Relaxed structures from a DFT study of Sn on Al's site in MgAl2O4 (Fd-3m)

They can include metastable forms and reference structures, such as a clean host or a free molecule. Learned potentials proposed many of the starting structures, and made any amorphous part.

A periodic cell (Al51Mg26O104Sn, charge -2, atomic moments summing to 0.6 μB), relaxed in r2SCAN:
182
Lattice="12.1271 4.0424 0 4.0424 0 12.1271 0 -12.1271 4.0424" pbc="T T T"
Mg 9.048 1.029 1.033
O 4.184 -0.036 1.742
O 9.982 -2.133 1.921
O 1.928 -2.082 1.953
Al 8.085 -2.019 2.028
Al 6.059 -0.012 1.995
O 12.237 0.168 1.967
O 3.947 -4.136 2.147
Al 2.035 -3.999 2.054
O 6.19 -1.919 2.135
O 7.962 -0.111 2.142
O 10.181 2.124 2.144
Al 12.129 2.052 2.067
Mg 11.094 -0.983 3.016
Mg 7.085 -5.037 3.052
Mg 3.063 -0.871 3.078
O 6.176 -8.202 3.946
O 11.981 -5.967 3.876
O 3.933 -5.947 3.945
O 10.191 -4.157 3.88
O 2.137 -4.144 3.944
O 7.968 -1.906 3.937
O 6.152 -0.103 3.93
O 4.166 -10.336 4.031
Al 8.08 -8.092 4.047
O 1.824 -7.968 4.049
Al 2.008 -6.066 4.027
Al 10.096 -6.073 4.02
Al 12.084 -4.027 3.973
Al 6.051 -2.004 4.045
Al 10.05 2.002 4.044
O 11.941 2.099 3.965
O 9.993 -7.991 4.144
O 8.197 -6.187 4.142
Al 4.043 -4.033 4.062
O 5.953 -3.918 4.15
O 12.216 -2.096 4.112
Al 8.048 0.001 4.058
O 4.144 -2.117 4.151
O 1.733 -0.028 4.197
O 9.96 0.101 4.155
O 8.157 1.904 4.171
Mg 0.901 -11.232 4.946
Mg 9.136 -3.005 5.02
Mg 13.143 1.025 5.047
Mg 4.995 1.093 5.013
Mg 5.027 -7.094 5.085
O 3.784 -8.418 5.788
O 12.149 -3.924 5.842
Al 3.924 -10.261 5.935
O 5.917 -10.238 5.937
O 1.902 -6.211 5.924
O 10.007 -6.184 5.932
O 5.955 -2.117 5.939
O 1.977 -10.116 6.014
Al 1.924 -8.195 5.956
O 8.182 -7.976 5.95
O 4.163 -3.932 5.959
Al 12.138 -2.022 6.03
O 8.185 0.104 5.968
O 9.978 1.893 5.962
Al 10.078 -8.095 6.071
Al 8.1 -6.047 6.057
O 8.027 -4.139 6.096
Al 6.097 -4.024 6.058
Al 4.043 -2.022 6.064
Al 10.106 0 6.064
Al 14.115 4.023 6.07
O 11.96 -8.209 6.204
O 6.19 -5.932 6.2
O 2.13 -1.926 6.188
O 10.234 -1.892 6.165
O 3.922 -0.111 6.169
O 12.027 -0.103 6.159
Mg 7.031 -9.073 7.105
Mg 3.089 -5.136 7.115
Mg 11.165 -5.068 7.056
Mg 7.07 -1.026 7.08
O 3.666 -10.636 7.713
O 1.731 -8.422 7.814
O 8.096 -5.848 7.946
O 6.352 -4.016 7.93
Al 1.888 -10.261 7.974
O 10.138 -8.226 7.997
Al 8.19 -3.987 8.021
O 3.941 -1.925 7.976
O 12.056 -1.904 7.956
O 10.252 -0.101 7.972
Sn 4.035 -8.085 8.093
Al 12.021 -8.141 8.15
Al 10.163 -2.002 8.082
Al 4.042 -0.01 8.065
Al 12.164 -0.002 8.07
Al 14.161 2.004 8.082
O 12.114 -6.283 8.224
Al 6.195 -5.911 8.194
O 10.073 -3.903 8.172
O 8.272 -2.099 8.163
O 5.948 0.101 8.184
O 14.06 0.103 8.198
O 12.244 1.905 8.19
O 6.338 -7.752 8.352
O 4.419 -5.535 8.456
Mg 5.023 -3.17 9.05
Mg 9.05 -7.058 9.114
Mg 13.183 -3.053 9.064
Mg 9.119 0.983 9.11
O 14.021 -6.196 9.969
O 8.252 -3.918 9.965
O 10.032 -2.124 9.983
O 4.138 0.092 9.981
O 12.251 0.11 9.985
O 14.022 1.919 9.993
Al 8.074 -10.105 10.139
O 12.185 -7.99 10.074
Al 12.112 -6.08 10.113
Al 10.134 -4.032 10.098
Al 8.084 -2.052 10.06
Al 6.05 -0.044 10.073
Al 14.154 0.013 10.133
Al 12.127 2.019 10.099
O 6.183 -9.958 10.246
Al 6.16 -7.974 10.215
O 6.111 -6.053 10.153
Al 4.162 -5.907 10.236
O 10.205 -5.943 10.239
O 12.03 -4.151 10.219
O 6.158 -1.961 10.175
O 14.296 -1.888 10.234
O 7.976 -0.167 10.161
O 10.23 2.132 10.207
O 8.061 -8.202 10.325
O 4.305 -7.747 10.397
O 3.902 -4.006 10.385
Mg 3.059 -9.076 11.084
Mg 11.163 -1.028 11.094
Mg 15.154 3.008 11.102
Mg 11.076 -9.123 11.15
Mg 7.185 -4.938 11.224
O 14.259 -8.21 12.02
O 12.015 -5.94 12.028
O 10.219 -4.136 12.025
O 7.983 -1.972 11.956
O 6.173 -0.156 11.96
Al 8.121 -0.077 12.038
O 12.012 2.135 12.011
Al 6.077 -10.104 12.143
O 7.997 -10.032 12.056
O 6.263 -8.202 12.123
Al 10.116 -6.054 12.15
O 3.918 -5.83 12.141
Al 12.132 -4.035 12.122
Al 6.065 -2.021 12.128
Al 14.154 -1.999 12.139
O 14.198 -0.086 12.063
Al 10.101 1.999 12.116
O 4.152 -10.223 12.225
Al 8.128 -8.101 12.196
Al 4.006 -3.965 12.217
O 14.036 -3.925 12.223
O 12.243 -2.135 12.243
O 10.056 0.087 12.191
O 10.021 -7.971 12.289
O 8.232 -6.161 12.293
O 5.956 -3.887 12.295
O 4.146 -2.071 12.299
Mg 5.058 -7.058 13.114
Mg 13.128 -7.09 13.118
Mg 9.1 -3.009 13.153
O 5.946 -10.243 14.042
O 12.229 -3.932 14.031
Al 4.031 -10.118 14.118
O 8.223 -7.972 14.093
O 10.017 -6.163 14.071
Al 14.133 -4.053 14.115
O 3.905 -8.198 14.204
Al 10.122 -8.075 14.181
Al 8.096 -6.053 14.179
O 14.237 -5.965 14.226
O 12.025 -8.195 14.266
O 6.181 -5.928 14.254
Mg 7.068 -9.112 15.18

A periodic cell (Al51Mg26O104Sn, atomic moments summing to 0.9 μB), relaxed in r2SCAN:
182
Lattice="12.1271 4.0424 0 4.0424 0 12.1271 0 -12.1271 4.0424" pbc="T T T"
Mg 9.085 1.009 1.014
O 1.909 -2.12 1.92
O 9.988 -2.128 1.912
O 4.15 0.055 1.858
O 12.233 0.131 1.93
Al 2.022 -4.029 2.031
Al 8.083 -2.018 2.02
Al 6.06 -0.008 2.016
Al 12.12 2.029 2.034
O 3.936 -4.143 2.135
O 6.178 -1.914 2.132
O 7.969 -0.107 2.135
O 10.199 2.126 2.134
Mg 7.083 -5.043 3.036
Mg 3.032 -1.003 3.036
Mg 11.106 -1 3.025
O 6.183 -8.203 3.938
O 11.997 -5.956 3.907
O 3.93 -5.943 3.934
O 10.195 -4.152 3.906
O 2.133 -4.148 3.939
O 7.974 -1.912 3.931
O 6.173 -0.114 3.929
O 11.99 2.118 3.941
Al 8.089 -8.089 4.043
Al 2.014 -6.062 4.03
Al 10.097 -6.066 4.029
Al 4.044 -4.035 4.043
Al 12.092 -4.032 4
Al 6.065 -2.022 4.042
Al 8.08 -0.006 4.048
Al 10.087 2.01 4.044
O 4.152 -10.271 4.098
O 1.858 -7.975 4.092
O 9.996 -7.978 4.149
O 12.23 -2.113 4.138
O 8.19 -6.177 4.151
O 5.956 -3.932 4.155
O 4.154 -2.126 4.153
O 1.852 0.056 4.155
O 9.986 0.104 4.154
O 8.185 1.901 4.164
Mg 0.957 -11.168 5.001
Mg 5.067 -7.061 5.026
Mg 9.106 -3.023 5.042
Mg 13.133 1.016 5.048
Mg 5.065 0.984 5.069
O 3.842 -8.284 5.928
O 8.194 -7.972 5.948
O 1.912 -6.201 5.947
O 9.999 -6.176 5.942
O 12.182 -3.933 5.893
Al 3.985 -10.19 5.98
O 5.925 -10.217 5.955
Al 1.937 -8.141 5.975
O 4.16 -3.927 5.951
O 5.955 -2.123 5.951
Al 12.122 -2.02 6.049
O 8.189 0.109 5.958
O 9.995 1.903 5.958
O 2.068 -10.057 6.111
Al 10.096 -8.089 6.064
Al 8.095 -6.056 6.061
Al 6.075 -4.032 6.065
Al 4.043 -2.021 6.064
Al 10.106 0 6.063
Al 8.09 2.02 6.079
Al 14.136 4.032 6.062
O 11.994 -8.204 6.181
O 6.176 -5.952 6.2
O 7.987 -4.145 6.151
O 2.129 -1.919 6.177
O 10.218 -1.903 6.169
O 3.925 -0.115 6.176
O 12.024 -0.109 6.168
Mg 7.1 -9.109 7.064
Mg 11.12 -5.057 7.066
Mg 3.02 -5.026 7.058
Mg 7.079 -1.016 7.078
O 3.841 -10.241 7.887
O 1.886 -8.284 7.882
Al 1.935 -10.189 8.03
O 10.185 -8.212 7.98
O 8.033 -5.902 7.972
O 6.233 -4.098 7.973
O 3.931 -1.916 7.975
O 12.027 -1.901 7.964
O 10.226 -0.104 7.972
Sn 4.042 -8.085 8.084
Al 12.083 -8.115 8.103
Al 6.15 -5.98 8.14
Al 8.129 -4.012 8.066
Al 10.124 -2.009 8.083
Al 4.041 -0.007 8.084
Al 12.132 0.006 8.079
Al 14.147 2.022 8.085
O 12.179 -6.225 8.197
O 10.027 -3.916 8.189
O 8.222 -2.118 8.185
O 5.952 0.106 8.188
O 14.039 0.114 8.198
O 12.239 1.912 8.196
O 6.199 -7.886 8.287
O 4.244 -5.928 8.283
Mg 9.091 -7.071 9.103
Mg 5.053 -3.039 9.091
Mg 13.112 -3.018 9.106
Mg 9.106 1.001 9.103
O 12.224 -7.982 10.018
O 14.036 -6.175 9.97
O 8.218 -3.923 9.988
O 10.013 -2.126 9.992
O 4.149 0.1 9.992
O 12.244 0.106 9.992
O 14.034 1.915 9.995
O 6.017 -6.113 10.058
Al 12.116 -6.071 10.108
Al 10.115 -4.039 10.105
Al 8.093 -2.028 10.093
Al 6.062 -0.014 10.097
Al 14.153 0.008 10.111
Al 12.129 2.018 10.107
O 6.172 -9.969 10.222
Al 6.148 -8.029 10.194
O 4.242 -7.886 10.241
Al 4.1 -5.98 10.19
O 10.213 -5.952 10.227
O 12.017 -4.156 10.221
O 6.177 -1.922 10.207
O 14.288 -1.91 10.214
O 7.979 -0.131 10.197
O 10.225 2.127 10.215
O 8.03 -8.194 10.277
O 3.935 -4.098 10.269
Mg 3.018 -9.109 11.144
Mg 11.106 -9.105 11.127
Mg 11.128 -1.009 11.113
Mg 15.154 3.026 11.113
Mg 7.128 -5.002 11.168
O 7.982 -10.014 12.032
O 14.256 -8.195 12.014
O 12.022 -5.951 12.019
O 10.216 -4.149 12.02
O 7.98 -1.932 11.999
O 6.174 -0.128 11.999
O 14.241 -0.102 12.022
O 12.016 2.127 12.021
Al 6.071 -10.108 12.14
O 6.227 -8.194 12.078
Al 10.115 -6.061 12.14
O 3.934 -5.899 12.071
Al 12.123 -4.038 12.126
Al 6.064 -2.021 12.127
Al 14.15 -2.011 12.133
Al 8.097 -0.036 12.092
Al 10.106 2.011 12.121
O 4.155 -10.226 12.236
Al 8.119 -8.095 12.17
Al 4.031 -4.007 12.162
O 14.029 -3.924 12.232
O 12.239 -2.128 12.233
O 10.014 0.102 12.232
O 10.016 -7.975 12.264
O 8.215 -6.171 12.263
O 5.954 -3.914 12.256
O 4.148 -2.11 12.255
Mg 5.056 -7.068 13.139
Mg 13.129 -7.084 13.134
Mg 9.101 -3.027 13.142
O 5.949 -10.229 14.042
O 12.23 -3.928 14.031
Al 4.034 -10.113 14.138
O 8.214 -7.974 14.068
O 10.008 -6.17 14.055
Al 14.135 -4.044 14.133
O 3.913 -8.195 14.229
Al 10.12 -8.084 14.164
Al 8.093 -6.057 14.159
O 14.246 -5.957 14.241
O 12.024 -8.199 14.265
O 6.177 -5.94 14.255
Mg 7.071 -9.101 15.159

A periodic cell (Al51Mg26O104Sn, charge -3), relaxed in r2SCAN with forces of up to 0.12 eV/Å left:
182
Lattice="12.1271 4.0424 0 4.0424 0 12.1271 0 -12.1271 4.0424" pbc="T T T"
Mg 9.026 1.04 1.044
O 4.207 -0.091 1.682
O 9.979 -2.141 1.927
O 1.933 -2.063 1.967
Al 8.085 -2.025 2.029
Al 6.057 -0.023 1.982
O 12.234 0.183 1.986
O 3.947 -4.136 2.149
Al 2.038 -3.983 2.064
O 6.196 -1.928 2.131
O 7.957 -0.117 2.144
Al 12.132 2.064 2.087
O 10.168 2.126 2.15
Mg 11.085 -0.978 3.016
Mg 7.083 -5.035 3.055
Mg 3.08 -0.802 3.102
O 11.974 -5.977 3.867
O 10.191 -4.166 3.87
O 2.134 -4.145 3.945
O 7.961 -1.903 3.937
O 6.139 -0.094 3.926
O 4.164 -10.354 4.014
O 6.161 -8.197 3.957
O 1.821 -7.97 4.041
Al 2.004 -6.067 4.026
Al 10.09 -6.082 4.015
O 3.931 -5.95 3.95
Al 12.084 -4.032 3.966
Al 6.037 -1.993 4.042
Al 10.029 1.998 4.046
O 11.914 2.088 3.978
Al 8.068 -8.092 4.055
O 9.986 -8 4.145
O 8.192 -6.191 4.141
Al 4.039 -4.032 4.074
O 5.951 -3.913 4.145
O 12.207 -2.1 4.101
Al 8.026 0.004 4.062
O 4.133 -2.118 4.151
O 1.672 -0.078 4.23
O 9.943 0.1 4.153
O 8.138 1.907 4.171
Mg 0.881 -11.261 4.93
Mg 9.148 -2.999 5.004
Mg 13.147 1.029 5.048
Mg 5 -7.097 5.13
O 3.777 -8.469 5.784
O 12.144 -3.925 5.83
Al 3.908 -10.302 5.93
O 5.912 -10.259 5.923
O 1.89 -6.216 5.908
O 10.01 -6.189 5.928
O 5.952 -2.113 5.927
O 1.949 -10.128 5.982
Al 1.926 -8.21 5.957
O 8.163 -7.982 5.958
Al 6.103 -4.016 6.05
O 4.162 -3.942 5.964
Al 12.143 -2.022 6.022
O 8.18 0.101 5.972
O 9.966 1.89 5.966
Al 10.061 -8.099 6.076
Al 8.1 -6.046 6.058
O 8.049 -4.14 6.07
Al 4.039 -2.023 6.064
Al 10.103 -0.001 6.062
Al 14.102 4.012 6.078
O 11.941 -8.207 6.217
O 6.199 -5.916 6.198
O 2.127 -1.933 6.201
O 10.24 -1.891 6.159
O 3.916 -0.105 6.164
O 12.025 -0.103 6.153
Mg 6.975 -9.068 7.127
Mg 11.182 -5.076 7.052
Mg 7.061 -1.032 7.077
Mg 3.139 -5.236 7.17
O 3.583 -10.874 7.631
O 1.71 -8.479 7.801
O 8.11 -5.835 7.939
O 6.409 -3.967 7.898
Al 1.88 -10.305 7.965
O 10.114 -8.231 8.005
Al 8.22 -3.979 7.997
O 3.945 -1.928 7.976
O 12.067 -1.908 7.953
O 10.263 -0.102 7.972
Sn 4.023 -8.093 8.1
O 8.293 -2.09 8.147
Al 10.178 -2.001 8.079
Al 4.04 -0.014 8.053
Al 12.179 -0.006 8.064
Al 14.168 1.991 8.086
Al 11.987 -8.152 8.174
O 12.093 -6.301 8.231
Al 6.199 -5.869 8.204
O 10.093 -3.901 8.162
O 5.946 0.099 8.181
O 14.066 0.092 8.203
O 12.243 1.901 8.191
O 6.334 -7.702 8.357
O 4.498 -5.299 8.538
Mg 4.934 -10.937 9.005
Mg 4.998 -3.244 9.024
Mg 13.233 -3.06 9.039
Mg 9.036 -7.051 9.118
Mg 9.122 0.976 9.109
O 14.004 -6.216 9.973
O 8.268 -3.921 9.951
Al 8.079 -2.065 10.038
O 10.04 -2.127 9.975
O 4.134 0.09 9.977
O 12.248 0.115 9.983
O 14.009 1.926 9.996
Al 8.063 -10.106 10.144
O 12.158 -7.993 10.101
Al 12.108 -6.084 10.112
Al 10.149 -4.03 10.091
O 7.972 -0.183 10.14
Al 6.042 -0.061 10.061
Al 14.147 0.022 10.147
Al 12.121 2.022 10.098
Al 6.151 -7.961 10.212
O 6.136 -6.044 10.18
Al 4.171 -5.865 10.244
O 10.199 -5.939 10.243
O 12.045 -4.147 10.211
O 6.146 -1.984 10.162
O 10.226 2.138 10.201
O 6.189 -9.956 10.259
O 8.059 -8.201 10.331
O 14.292 -1.869 10.25
O 4.309 -7.693 10.414
O 3.871 -3.954 10.444
Mg 3.081 -9.075 11.037
Mg 11.178 -1.041 11.084
Mg 15.155 3 11.101
Mg 11.059 -9.133 11.165
Mg 7.199 -4.911 11.237
O 7.979 -1.99 11.928
O 6.176 -0.164 11.944
O 14.255 -8.217 12.025
O 12.013 -5.938 12.029
O 10.221 -4.129 12.023
Al 8.133 -0.091 12.006
O 12.002 2.14 12.01
Al 6.075 -10.105 12.14
O 8.001 -10.029 12.064
O 6.264 -8.203 12.129
Al 12.14 -4.037 12.115
Al 6.06 -2.024 12.122
Al 14.157 -1.996 12.143
O 14.174 -0.082 12.091
Al 10.092 1.996 12.113
O 4.149 -10.223 12.218
Al 8.123 -8.097 12.2
Al 10.116 -6.047 12.154
O 3.913 -5.81 12.162
Al 3.988 -3.951 12.248
O 14.046 -3.932 12.211
O 12.246 -2.142 12.245
O 10.075 0.084 12.164
O 10.015 -7.965 12.297
O 8.234 -6.152 12.3
O 5.949 -3.881 12.309
O 4.143 -2.053 12.324
Mg 5.055 -7.053 13.106
Mg 13.123 -7.095 13.114
Mg 9.093 -3.002 13.152
O 5.944 -10.253 14.04
O 12.234 -3.939 14.027
Al 4.027 -10.122 14.108
O 8.215 -7.97 14.097
O 10.014 -6.158 14.075
Al 14.137 -4.061 14.104
O 3.908 -8.203 14.198
Al 10.112 -8.068 14.191
Al 8.093 -6.051 14.187
O 14.234 -5.971 14.221
O 12.013 -8.19 14.269
O 6.178 -5.922 14.254
Mg 7.065 -9.12 15.183

A periodic cell (Al23Mg12O48Sn, charge +1), relaxed in HSE06:
84
Lattice="-8.0847 -4.0424 4.0424 -4.0424 4.0424 8.0847 -4.0424 8.0847 -4.0424" pbc="T T T"
Al -4.015 6.126 -1.956
O -5.926 6.167 -1.918
O -9.973 3.95 -0.11
O -4.151 6.187 -0.081
O -5.958 7.963 -0.113
Al -2.021 2.021 0.006
Al -8.062 4.042 -0.021
Al -6.061 6.064 0
O -3.926 1.908 0.115
O -6.165 4.164 0.113
O -7.972 5.941 0.081
Mg -7.06 1.009 1.015
Mg -11.134 5.043 0.991
Mg -7.05 9.122 0.969
O -3.928 0.105 1.91
O -10.198 1.926 1.926
O -2.133 1.909 1.913
O -7.973 4.135 1.89
O -6.197 5.96 1.918
Al -2.024 0.004 2.018
Al -4.04 2.021 2.021
Al -6.057 4.039 2.023
Al -8.108 6.001 1.955
O -8.222 7.946 2.02
O -8.176 -0.103 2.144
Al -10.043 0.023 2.082
O -5.947 2.134 2.129
O -4.153 3.937 2.132
O -10.009 6.159 2.115
O -12.235 3.95 2.152
Mg -5.055 -1.008 3.02
Mg -5.01 7.048 3.009
Mg -9.074 3.042 3.051
O -8.201 -1.913 3.924
O -9.981 -0.103 3.949
O -4.155 2.135 3.927
O -5.949 3.928 3.932
O -8.223 6.062 3.901
O -10.105 7.946 3.903
Al -8.083 0 4.042
Al -6.06 2.021 4.036
Al -4.037 4.042 4.039
Al -10.17 6.001 4.017
Sn -8.083 8.085 4.042
O -6.184 0.103 4.135
Al -12.146 4.042 4.063
O -7.964 1.913 4.16
O -10.234 4.135 4.152
O -12.044 5.941 4.153
O -6.061 8.224 4.181
O -7.942 10.107 4.183
Mg -11.11 1.009 5.065
Mg -7.048 5.017 5.077
Mg -11.155 9.122 5.075
O -7.989 0.103 5.941
O -10.207 5.961 5.928
Al -6.122 -0.023 6.003
O -6.166 1.888 5.959
O -12.012 4.164 5.96
O -3.931 4.157 5.951
Al -8.088 2.021 6.065
Al -10.101 4.039 6.068
Al -12.125 6.064 6.063
O -7.943 8.223 6.064
O -9.995 2.134 6.177
O -8.192 3.928 6.176
O -14.043 6.167 6.199
O -5.957 6.197 6.167
O -12.238 7.963 6.167
Mg -9.105 -1.008 7.069
Mg -5.075 3.067 7.05
Mg -9.115 7.047 7.115
O -8.198 2.135 7.97
O -9.993 3.937 7.972
O -12.206 6.187 7.973
Al -10.104 2.021 8.085
Al -8.086 4.042 8.088
Al -14.08 6.126 8.109
O -10.215 0.105 8.197
O -12.01 1.908 8.199
O -6.174 4.157 8.194
O -10.212 1.909 9.992
Al -10.106 0.004 10.101
Al -12.119 2.021 10.104

A periodic cell (Al23Mg12O48Sn, net moment 1 μB), relaxed in HSE06:
84
Lattice="-8.0847 -4.0424 4.0424 -4.0424 4.0424 8.0847 -4.0424 8.0847 -4.0424" pbc="T T T"
Al -3.991 6.137 -1.943
O -5.924 6.168 -1.921
O -9.942 3.965 -0.127
O -4.165 6.208 -0.057
O -5.977 7.962 -0.107
Al -2.02 2.022 0.004
Al -8.043 4.042 -0.039
Al -6.062 6.064 0
O -3.928 1.905 0.116
O -6.145 4.165 0.107
O -7.958 5.919 0.056
Mg -7.077 1.011 1.014
Mg -11.155 4.993 0.97
Mg -7.068 9.111 0.986
O -3.932 0.105 1.913
O -2.136 1.909 1.916
O -7.956 4.119 1.859
Al -8.132 5.99 1.943
O -6.199 5.959 1.92
O -8.275 7.891 1.904
Al -2.024 0 2.026
O -10.16 1.969 1.965
Al -4.04 2.021 2.021
Al -6.056 4.042 2.016
Al -10.035 0.054 2.089
O -5.944 2.133 2.126
O -4.148 3.938 2.129
O -10.048 6.117 2.077
O -8.16 -0.111 2.165
O -12.252 3.965 2.183
Mg -5.055 -1.011 3.037
Mg -5.026 7.059 3.027
Mg -9.053 3.092 3.072
O -8.277 5.939 3.848
O -10.221 7.891 3.85
O -8.204 -1.931 3.92
O -4.153 2.137 3.926
O -5.944 3.929 3.931
O -9.96 -0.111 3.965
Al -8.083 0 4.042
Al -6.06 2.02 4.038
Al -4.035 4.042 4.036
Al -10.182 5.99 3.993
Sn -8.083 8.085 4.042
O -6.205 0.111 4.119
Al -12.164 4.042 4.081
O -7.961 1.931 4.164
O -10.266 4.119 4.169
O -12.069 5.919 4.167
O -5.945 8.279 4.235
O -7.888 10.23 4.236
Mg -11.111 1.011 5.047
Mg -7.061 5.026 5.064
Mg -11.139 9.111 5.057
O -8.006 0.111 5.919
O -3.929 4.156 5.945
O -10.204 5.959 5.926
Al -6.13 -0.054 5.995
O -6.164 1.886 5.96
O -12.018 4.165 5.979
Al -8.087 2.02 6.065
Al -10.109 4.042 6.069
Al -12.125 6.064 6.063
O -12.232 7.962 6.147
Al -14.141 8.085 6.058
O -9.998 2.133 6.18
O -8.194 3.929 6.181
O -14.046 6.168 6.201
O -5.958 6.199 6.166
O -7.89 8.279 6.18
Mg -9.088 -1.011 7.07
Mg -5.062 3.059 7.063
Mg -9.097 7.059 7.099
O -8.198 2.137 7.972
O -9.996 3.938 7.976
O -12.182 6.209 7.96
Al -10.104 2.021 8.084
Al -8.089 4.042 8.09
Al -14.068 6.137 8.134
O -10.212 0.105 8.193
O -12.009 1.905 8.197
O -6.179 4.156 8.196
O -10.209 1.909 9.988
Al -12.121 2.022 10.105

A periodic cell (Al23Mg12O48Sn, charge -1), relaxed in HSE06 with forces of up to 0.10 eV/Å left:
84
Lattice="-8.0847 -4.0424 4.0424 -4.0424 4.0424 8.0847 -4.0424 8.0847 -4.0424" pbc="T T T"
Al -3.965 6.144 -1.926
O -5.928 6.177 -1.931
O -3.766 4.334 -1.73
O -9.948 3.966 -0.15
Al -8.016 4.05 -0.093
O -6.009 7.98 -0.118
Al -2.004 2.029 -0.003
O -7.961 5.924 0.034
Al -6.068 6.072 -0.009
O -4.207 6.246 -0.024
O -3.915 1.908 0.107
O -6.111 4.185 0.063
Mg -7.114 1.029 0.999
Mg -11.154 4.978 0.963
Mg -7.092 9.103 1.012
O -7.917 4.065 1.744
O -3.934 0.11 1.9
O -2.134 1.909 1.907
Al -8.152 5.946 1.93
O -6.206 5.956 1.92
O -8.267 7.867 1.931
Al -2.029 -0.003 2.016
Al -4.037 2.026 2.012
O -10.118 2.066 2.005
Al -6.049 4.042 1.983
O -10.084 6.13 2.036
Al -9.982 0.128 2.135
O -5.933 2.131 2.115
O -4.14 3.942 2.115
O -8.107 -0.104 2.219
O -12.268 3.965 2.168
Mg -5.061 -0.999 3.029
Mg -8.995 3.249 3.123
Mg -5.055 7.076 3.062
O -8.416 5.495 3.704
O -8.19 -1.939 3.931
O -4.146 2.143 3.922
O -5.934 3.937 3.92
O -10.163 7.868 3.856
O -9.906 -0.102 4.009
Al -6.055 2.035 4.042
Al -4.04 4.05 4.031
Al -10.185 5.945 3.966
Al -8.046 0.007 4.074
O -6.18 0.131 4.137
Al -12.208 4.047 4.099
Sn -7.95 7.888 4.148
O -7.947 1.96 4.173
O -10.373 4.063 4.202
O -12.08 5.925 4.155
O -7.874 10.093 4.239
Mg -11.118 1.032 5.012
Mg -7.081 5.064 5.036
Mg -11.101 9.102 5.022
O -7.98 0.131 5.942
O -10.196 5.955 5.911
Al -6.086 -0.042 6.029
O -6.146 1.902 5.973
O -12.054 4.183 6.005
O -3.93 4.152 5.951
Al -12.125 6.072 6.048
Al -8.075 2.036 6.065
Al -10.135 4.042 6.069
O -12.234 7.982 6.104
O -10.001 2.132 6.188
O -8.198 3.937 6.185
O -14.046 6.176 6.19
O -5.939 6.214 6.178
Mg -9.091 -1 7.057
Mg -5.02 3.022 7.097
Mg -9.059 7.074 7.065
O -12.135 6.253 7.908
O -8.195 2.143 7.973
O -10.003 3.942 7.979
Al -10.105 2.026 8.083
Al -8.087 4.05 8.079
O -10.219 0.11 8.184
O -12.011 1.908 8.203
O -6.167 4.152 8.188
Al -14.038 6.147 8.154
O -13.817 4.345 8.361
O -10.211 1.909 9.985
Al -10.101 -0.003 10.088
Al -12.121 2.029 10.116

A periodic cell (Al23Mg12O48Sn, charge -2, net moment 1 μB), relaxed in HSE06:
84
Lattice="-8.0847 -4.0424 4.0424 -4.0424 4.0424 8.0847 -4.0424 8.0847 -4.0424" pbc="T T T"
O -5.925 6.195 -1.931
Al -3.942 6.226 -1.9
O -3.783 4.391 -1.774
O -9.827 4.044 -0.194
Al -7.972 4.047 -0.124
O -6.06 7.968 -0.068
Al -2.019 2.02 -0.011
O -7.924 5.894 -0.008
Al -6.07 6.069 -0.005
O -4.216 6.246 0
O -3.932 1.912 0.1
O -6.08 4.169 0.057
Mg -11.234 4.806 0.893
Mg -7.107 1.03 1.007
Mg -7.145 9.095 1.063
O -7.902 4.05 1.731
O -8.35 7.751 1.78
O -3.952 0.112 1.906
O -2.158 1.92 1.913
Al -8.197 5.913 1.892
O -6.214 5.942 1.921
Al -2.048 0.007 2.048
Al -4.047 2.026 2.016
Al -6.049 4.045 1.984
O -10.156 6.029 1.969
Al -10.028 0.134 2.1
O -10.065 2.065 2.06
O -5.937 2.133 2.119
O -4.144 3.94 2.124
O -8.144 -0.114 2.181
O -12.321 4.044 2.301
Mg -5.061 -1.02 3.053
Mg -8.989 3.288 3.138
Mg -5.117 7.085 3.091
O -8.458 5.517 3.669
O -10.364 7.746 3.773
O -8.212 -1.957 3.914
O -4.164 2.141 3.932
O -5.955 3.944 3.924
Al -10.238 5.912 3.93
O -9.943 -0.114 3.984
Al -8.089 0.005 4.036
Al -6.076 2.033 4.042
Al -4.052 4.047 4.041
Sn -8.098 8.088 4.045
O -6.234 0.124 4.091
O -7.967 1.967 4.159
Al -12.253 4.047 4.157
O -10.397 4.05 4.225
O -12.139 5.891 4.205
O -7.723 10.66 4.404
Mg -11.12 1.029 5.017
Mg -7.124 5.122 5.005
Mg -11.065 9.094 4.982
O -8.037 0.124 5.889
O -3.935 4.151 5.944
O -10.207 5.942 5.914
Al -6.153 -0.124 5.975
O -6.177 1.879 5.95
O -12.071 4.169 6.049
Al -8.085 2.033 6.05
Al -10.144 4.045 6.079
Al -12.133 6.068 6.058
O -12.196 7.968 6.069
O -10.009 2.133 6.189
O -8.204 3.943 6.172
O -14.06 6.195 6.203
O -5.961 6.215 6.166
Mg -9.035 7.085 7.011
Mg -9.071 -1.019 7.067
Mg -5.016 2.972 7.112
O -12.13 6.243 7.913
O -8.196 2.141 7.963
O -10.002 3.94 7.983
Al -10.112 2.026 8.079
Al -8.086 4.047 8.075
O -10.22 0.112 8.175
O -12.028 1.912 8.195
O -6.183 4.152 8.193
Al -14.03 6.224 8.185
O -13.918 4.386 8.34
O -10.215 1.919 9.968
Al -10.08 0.007 10.08
Al -12.138 2.019 10.107
